Simulation summary

| crystal | symmetry | system | method | calculated band gap [eV] | observed |
|---|---|---|---|---|---|
| CdHgZn2S4 | P3m1 | P3m1 atomic arrangement with 30% mixed pairs | HSE06@PBE | 1.59 | - |
| In2SbAs | I-42m | - | PBE0 | 0.00 | InAs0.50Sb0.50 (alloy, zinc blende, F-43m): band gap 0.11 eV (film, 5 K, magneto-infrared transmission) |
| Li2OsFeN6 | R-3 | external pressure of 8 GPa | DFT-LDA | 0.00 | - |
| FeMoPAs | P3m1 | - | WC | 0.00 | - |
| Na2Zn2O3 | P21/c | -2.4% biaxial strain in the (100) plane | DFT (PBEsol) | 1.12 | - |
| BiAl3O6 | R3 | - | LAK | 3.38 | - |
| CdZnSn2O6 | R3 | - | HSE06@PBE | 2.91 | - |
| h-ScN | - | - | hybrid DFT (HSE06) | 1.44 | ScN (Fm-3m): band gap 0.9 eV |